Computed values

Formula & Space group & System & Theory & Remark & Volume [Å³/atom] & experimental value \\
\hline
Pt₂GaSb & Pmn2₁ & +1.2% biaxial strain in the (001) plane & DFT (PBEsol) & - & 18 & - \\
CuMgSe₂ & R3m & -2% uniaxial strain along [0001] & PET-OMat-S (machine-learned potential) & - & 24 & - \\
CaPbTi₂O₆ & P4mm & +0.75% uniaxial strain along [110] & DFT (PBE) & - & 13 & - \\
Cs₂Pt₃S₂Se₂ & Fmm2 & -1.5% uniaxial strain along [100] & DFT (PBEsol) & - & 27 & - \\
Cd₅ZnO₆ & P-3m1 & +4.5% biaxial strain in the (0001) plane & DFT (PBEsol) & - & 13 & - \\
ordered InP₀.₅As₀.₂₅Sb₀.₂₅ & R3m & - & GFN1-xTB (tight binding) & - & 29 & - \\
ordered Na₀.₅Li₀.₅S & P6₃/mmc & - & PET-OMat-S (machine-learned potential) & - & 20 & - \\
Pb₂TiSnO₆ & Pmm2 & - & MACE-MPA-0 (machine-learned potential) & - & 14 & - \\
Ta₃AlC₂ MAX phase & - & -2% biaxial strain in the (0001) plane & PET-OMAD-S (machine-learned potential) & - & 13 & unstrained Ta3AlC2 (P63/mmc): volume 13.18 Å³/atom (293 K, diffraction) \\
MnFeGa4O8 & F-43m & -3.6% uniaxial strain along [110] & PET-OMat-S (machine-learned potential) & not the ground state & 11 & - \\
rutile-type ZrO2 & P42/mnm & - & r2SCAN+rVV10 & - & 13 & ZrO2 (P21/c): volume 11.73 Å³/atom (298 K, diffraction) \\
ordered Ta₃Ge₀.₅Si₀.₅ & Pm-3 & -1% biaxial strain in the (001) plane & r2SCAN meta-GGA & - & 17 & - \\
α-Al & - & - & PET-OMat-S (machine-learned potential) & - & 16 & volume 16.41 Å³/atom (diffraction) \\
Fe₅Co₃Ni₂ & Cmmm & - & SevenNet-l3i5 (machine-learned potential) & - & 11 & - \\
tetragonal PbTiO₃ & - & +1.6% uniaxial strain along [110] & DFT (PBE) & doubtful: it relaxed to a cell whose proportions differ from the given one's by over 8% & 14 & unstrained PbTiO3 (P4mm): volume 12.62 Å³/atom (298 K, diffraction) \\
Mg2SSe & P-4m2 & - & RPBE & - & 26 & - \\
ordered Cs₀.₅Na₀.₅Cl₀.₅I₀.₅ & R3m & - & DFT (PBE) & - & 39 & - \\
Au₆InSn & P4/mmm & - & DFT (PBEsol) & - & 18 & - \\
ordered Ta₀.₅Nb₀.₅W & F-43m & at 3 GPa & r2SCAN meta-GGA & - & 17 & - \\
RbLuF₄ & R-3m & - & PET-MAD-S 1.6 (machine-learned potential) & - & 16 & - \\
HfSn2 & P6222 & - & DFT (PBEsol) & - & 22 & - \\
CaAl2 & P6/mmm & started as P6/mmm & PET-MAD-S 1.6 (machine-learned potential) & - & 22 & CaAl2 (Fd-3m): volume 21.49 Å³/atom (diffraction) \\
wurtzite AlN & - & +0.8% biaxial strain in the (11-20) plane & PET-OMat-S (machine-learned potential) & - & 11 & unstrained AlN (P63mc): volume 10.43 Å³/atom (diffraction) \\
ZrSiC₂ & P4/mmm & - & SevenNet-l3i5 (machine-learned potential) & doubtful: it relaxed to a cell whose proportions differ from the given one's by over 8% & 12 & - \\
Nb5Si3 & P63/mcm & - & DFT (PBE) & - & 16 & Nb5Si3 (I4/mcm): volume 15.91 Å³/atom (diffraction) \\
InSc4N5 & I4/m & - & r2SCAN meta-GGA & - & 12 & - \\
LuFe₂O₄ & R-3m & spins ferromagnetic & DFT (PBEsol) & - & 12 & LuFe2O4 (R-3m): volume 12.34 Å³/atom (diffraction) \\
AuGaSeTe & R3m & - & optB88-vdW & - & 26 & - \\
LiNbO₃ & P4mm & - & DFT (PBE) & - & 13 & LiNbO3 (R3c): volume 10.55 Å³/atom (diffraction) \\
Hf2ZrS6 & C2/m & - & r2SCAN+D3(BJ)-ATM & - & 23 & - \\
ordered Hf₀.₅Zr₀.₅TaO₄ & Pm & -3% uniaxial strain along [100] & PET-MAD-S 1.6 (machine-learned potential) & - & 11 & - \\
CoPdGeSi & P4mm & - & DFT-LDA & - & 13 & - \\